LiRuF6 (space group P312), neutral Xe interstitial, 24-atom cell / M11 (remark: doubtful) / calculated largest eigenvalue gap in the neighborhood of the Fermi level: 7.678 eV
Hf1 S2 Se2 Sn1 (space group C2/m, #12), bromine incorporated on the sulfur sublattice (next to 3 Sn), 1 in every 8 substituted / mBEEF / calculated largest eigenvalue gap in the neighborhood of the Fermi level: 0.881 eV / calculated occupied-unoccupied gap: 0.000 eV
alpha-tellurium(IV) oxide (space group P4₁2₁2, #92), molybdenum incorporated on the tellurium sublattice, dopant: Mo, 25% / PBEsol (remark: doubtful) / calculated largest eigenvalue gap in the neighborhood of the Fermi level: 0.868 eV; vs measured: undoped TeO2 (P41212): band gap 3.58 eV (powder, 295 K, diffuse reflectance)
Br3 Hg2 Te1 (space group P2₁/c, #14), indium incorporated on the mercury sublattice (4-fold site), dopant: In, 12.5% / HSE06+D3(BJ) / calculated largest eigenvalue gap in the neighborhood of the Fermi level: 1.695 eV / calculated occupied-unoccupied gap: 0.000 eV; vs measured: undoped Br3 Hg2 Te1 (P21/c): band gap 2.03 eV (optical absorption edge)